{"compound": "VN2S6", "space_group": "R3", "system": "+2.25% biaxial strain in the (0001) plane", "method": "r²SCAN+D3(BJ)", "lattice constant a [Å]": 5.643, "density [g/cm³]": 2.794, "mean distance to the nearest neighbour [Å]": 1.776, "shortest distance from V to its first shell of neighbours [Å]": 2.323, "longest distance from V to its first shell of neighbours [Å]": 2.330, "strain normal to the (0001) plane [%]": -0.416}
{"compound": "HfZrSe2Te2", "space_group": "Cm", "system": "-3% biaxial strain in the (100) plane", "method": "r²SCAN+D3(BJ)", "lattice constant a [Å]": 14.71, "lattice constant b [Å]": 3.759, "lattice constant c [Å]": 6.508, "density [g/cm³]": 7.032, "mean distance to the nearest neighbour [Å]": 2.719, "shortest distance from Zr to its first shell of neighbours [Å]": 2.664}
{"compound": "ScRhCuSi2", "space_group": "F222", "method": "DFT-r2SCAN", "lattice constant a [Å]": 5.455, "lattice constant b [Å]": 5.458, "lattice constant c [Å]": 10.04, "density [g/cm³]": 5.948, "mean distance to the nearest neighbour [Å]": 2.451, "mean distance from Sc to its 16 nearest neighbours [Å]": 3.061}
{"compound": "SrN6", "space_group": "Fddd", "method": "DFT-r2SCAN", "lattice constant a [Å]": 6.108, "lattice constant b [Å]": 11.57, "lattice constant c [Å]": 11.81, "density [g/cm³]": 2.732, "mean distance to the nearest neighbour [Å]": 1.386, "expt.": "a = 6.12, b = 11.546, c = 11.826 Å (single crystal, single-crystal X-ray diffraction, on the paper's own axes), density 2.73 g/cm³"}
{"compound": "HfSnO4", "space_group": "C2/c", "system": "biaxial ε∥ = +0.75%, (100) plane", "method": "DFT-r2SCAN", "lattice constant a [Å]": 6.845, "lattice constant b [Å]": 10.63, "lattice constant c [Å]": 5.085, "density [g/cm³]": 8.730, "mean distance to the nearest neighbour [Å]": 2.030, "shortest distance from O to its first shell of neighbours [Å]": 1.999}
{"compound": "Zn5S3SeTe", "space_group": "R3m", "system": "biaxial ε∥ = -1.5%, (10-10) plane", "method": "DFT-r2SCAN", "lattice constant a [Å]": 3.976, "lattice constant c [Å]": 47.74, "density [g/cm³]": 4.866, "mean distance to the nearest neighbour [Å]": 2.363, "shortest distance from Se to its first shell of neighbours [Å]": 2.423, "longest distance from Se to its first shell of neighbours [Å]": 2.435}
{"compound": "Cd2HgSe2Te", "space_group": "Cm", "method": "DFT-r2SCAN", "lattice constant a [Å]": 16.45, "lattice constant b [Å]": 4.453, "lattice constant c [Å]": 10.57, "density [g/cm³]": 6.332, "mean distance to the nearest neighbour [Å]": 2.694, "β of the conventional cell [°]": 105.5}
{"compound": "ordered AlP0.75As0.25", "space_group": "P-4m2", "method": "DFT-r2SCAN", "lattice constant a [Å]": 3.905, "lattice constant c [Å]": 11.04, "density [g/cm³]": 2.719, "mean distance to the nearest neighbour [Å]": 2.384, "shortest distance from P to its first shell of neighbours [Å]": 2.377, "longest distance from P to its first shell of neighbours [Å]": 2.378}
{"compound": "Zr2S", "space_group": "P-3m1", "method": "DFT-r2SCAN", "lattice constant a [Å]": 3.528, "lattice constant c [Å]": 5.658, "density [g/cm³]": 5.841, "mean distance to the nearest neighbour [Å]": 2.586}
{"compound": "ordered Mg0.25Zn0.75O", "space_group": "P-4m2", "method": "DFT-r2SCAN", "lattice constant a [Å]": 3.232, "lattice constant c [Å]": 9.066, "density [g/cm³]": 4.988, "mean distance to the nearest neighbour [Å]": 1.971}
{"compound": "ScAsSe", "space_group": "I4/mmm", "method": "DFT-PBEsol", "lattice constant a [Å]": 3.710, "lattice constant c [Å]": 16.57, "density [g/cm³]": 5.789, "mean distance to the nearest neighbour [Å]": 2.705}
{"compound": "Cs2BrIF2", "space_group": "I4mm", "method": "DFT-HSE06", "lattice constant a [Å]": 4.367, "lattice constant c [Å]": 21.48, "density [g/cm³]": 4.139, "mean distance to the nearest neighbour [Å]": 2.646, "mean distance from I to its nearest neighbour [Å]": 2.330}